First-principles data

[r2SCAN] hexagonal LaCl3 in P63/m, neutral Cl vacancy, 24-atom cell: theoretical widest DOS gap near the Fermi level EF = 3.851 eV, theoretical energy gap between occupied and unoccupied states = 0.493 eV [observed: undoped LaCl3 (P63/m): optical gap 6.53 eV (10 K, luminescence excitation spectrum)]
[PET-OMAD-S (machine-learned potential)] SnSi₂Ge₃ in No. 156, neutral silicon-on-germanium antisite (next to 4 Ge), 24-atom cell, chemical potentials of the pure elements: energy of formation = 0.07 eV
[LDA] GaAlAsBi in No. 160 (remark: without LO-TO splitting): highest-frequency Γ mode without LO–TO splitting = 348 cm-1
[LDA] SnZr₂GeSi₂N₈ in No. 6: average electron effective mass = 0.93 m0
[optB86b-vdW] HfRh3 in Pm-3m, (111) surface, 6.8 Å film: D(E) averaged from about 0.2 eV below to about 0.2 eV above EF = 1.169 states/eV per atom
[r2SCAN] BN (boron nitride) in No. 187, sheet, 3-layer stack: ionization potential (IP) = 6.00 eV
[GLLB-SC] ZnCdSe₂ in No. 160: theoretical minimum direct band gap = 1.575 eV [observed: ZnCdSe2 (alloy, F-43m): band gap 2.1 eV (experimental value quoted from Adachi's 2009 compilation)]
[PBE] MoNb₃N₄ in No. 25 (remark: doubtful: it includes the strain energy of another functional's geometry): formation energy = -0.98 eV atom⁻¹